MACE-MPA-0 (machine-learned potential) predicts that tetragonal Cu2NiPt (space group #123) has an energy of formation of -0.07 eV/atom. MN12-L predicts that TaAu (space group P4/nmm) (-2.4% uniaxial strain along [100]) has a density of states within about 0.2 eV of the Fermi level of 0.756 states/eV per atom and a mean Fermi velocity of 5.215 10⁵ m/s. r²SCAN predicts that rhombohedral BaTiO3 ((0001)-plane biaxial strain: +2.4%) has a volume of 13.6 Å³/atom. As measured, unstrained BaTiO3 (R3m) has a volume of 12.84 Å³/atom (diffraction). HSE06+BSE predicts that orthorhombic ZnAlGaO4 (space group #74) has a refractive index at 589 nm with excitons of 1.930. HSE predicts that Bi3Tl3Se2STe3 (space group Cm) has a volume of 32.3 Å³/atom. r²SCAN predicts that tetragonal ordered Mg0.25Cd0.75S (space group #115) has a lowest optical phonon at the zone centre (negative if imaginary) of 48.58 cm⁻¹, a mean lattice thermal conductivity at 300 K of 8.999 W/(m K), a lattice thermal conductivity across the c axis at 300 K of 9.806 W/(m K) and a mean lattice thermal conductivity at 300 K with a single isotope of each element of 9.272 W/(m K). GGA-PBEsol gives monoclinic K2Tl3InCl6 (space group #5) (remark: doubtful) a mean electron mass of 0.51 m_e. rVV10 gives In3Te4 (space group R-3m) (+1% biaxial strain in the (0001) plane) (remark: without LO-TO splitting) a top optical phonon of 135 cm-1. r²SCAN gives kesterite Cu2CdGeS4 a calculated smallest direct gap of 0.790 eV. Experiment gives Cu2CdGeS4 (orthorhombic wurtzite-like, Pmn21) a band gap of 2.05 eV (quoted from earlier experiment). vdW-DF2 predicts that Zr2WTi3 (space group R-3m) has a volume of 20.0 Å³/atom. GGA-PBEsol gives monoclinic BaSrH3I (space group #12) an energy of formation of -0.97 eV/atom. LDA predicts that orthorhombic MgZr3Pt2CuAl2 (space group #38) has a calculated band gap of 0.00 eV. GGA-PBEsol predicts that trigonal TaCrC (space group #156) ((11-20)-plane biaxial strain: -0.75%) has a volume of 11.5 Å³/atom. HSE gives tetragonal InSn3 (space group #139) (remark: without LO-TO splitting) a top optical phonon of 108 cm-1. TPSSh predicts that tetragonal Ca4BiSe2I (space group #139) has a calculated band gap of 1.69 eV. HSE predicts that In5N4Sb (space group R3m) has a density of states within about 0.2 eV of the Fermi level of 0.102 states/eV per atom. r²SCAN gives trigonal CuAl3 (space group #164) a resistivity from phonons at 300 K (in the basal plane) of 4.411 μΩ cm, a resistivity from phonons at 300 K (along c) of 4.015 μΩ cm, an electron-phonon coupling constant λ of 0.342 and an electrons' mean free path at 300 K of 18.90 nm. GGA-PBEsol gives monoclinic Sc6Sn2SiTe3 (space group #12) (pressure: 1.5 GPa) (remark: without LO-TO splitting) a top optical phonon of 314 cm-1. HSE12s predicts that orthorhombic SrAl2S2Se2 (space group #66) has a mean electron mass of 0.28 m_e. r²SCAN predicts that Mn2CoIn (space group P4mm) has a calculated band gap of 0.00 eV. rVV10 predicts that tetragonal As3S3O2 (space group #139) has a lowest optical phonon at the zone centre (negative if imaginary) of -242.5 cm⁻¹. MACE-MPA-0 (machine-learned potential) gives hexagonal NbS (space group #187) (remark: without LO-TO splitting) a top optical phonon of 237 cm-1. HSE gives tetragonal ordered Sc0.5Ga0.25Al0.25N (space group #99) a lowest optical phonon at the zone centre (negative if imaginary) of -40.30 cm⁻¹. rVV10 predicts that 1T-PdSe2 (space group #164) has a volume of 21.1 Å³/atom. When PdSe2 (Pbca) is measured, the volume is 21.20 Å³/atom (diffraction). TM predicts that orthorhombic NbGa (space group #63) ((010)-plane biaxial strain: -1.5%) has a volume of 16.0 Å³/atom. N12 predicts that tetragonal BeZnSi2Bi4 (space group #82) has an elastic constant C44 of 32.57 GPa, a Poisson's ratio (Hill average) of 0.256, a longitudinal speed of sound in a polycrystal of 3.337 km/s, a transverse speed of sound in a polycrystal of 1.911 km/s and an elastic Debye temperature of 206.4 K. r²SCAN predicts that orthorhombic BaCuAs2 (space group #63) has a volume of 22.8 Å³/atom. HSEsol predicts that cubic NbCuCo4 (space group #216) has a density of states within about 0.2 eV of the Fermi level of 0.447 states/eV per atom, a spin polarisation near the Fermi level of -26.30 % and a largest spin moment on one atom of 2.009 μB. r²SCAN predicts that tetragonal LaAuGa6 (space group #123) ((100)-plane biaxial strain: +1%) has a volume of 19.8 Å³/atom. PBEsol+DMFT predicts that hexagonal CoNiP (space group P-62m) has a largest lasting moment of a d shell in the paramagnet of 0.224 μB, a largest instantaneous moment of a d shell of 1.394 μB and a mass enhancement of the quasiparticles of 1.431. r²SCAN predicts that Fe3Ni3Sb2As (space group P-6) (remark: not the ground state; doubtful: the cell and its end members may not have kept one structure) has an energy of mixing from FeNiAs and FeNiSb in the P-62m structure of -33.94 meV/atom. LDA predicts that chalcopyrite CdGeAs2 (space group I-42d) (remark: without LO-TO splitting) has a top optical phonon of 264 cm-1. When it is measured, the highest zone-centre phonon is 273.7 cm⁻¹ (room-temperature micro-Raman).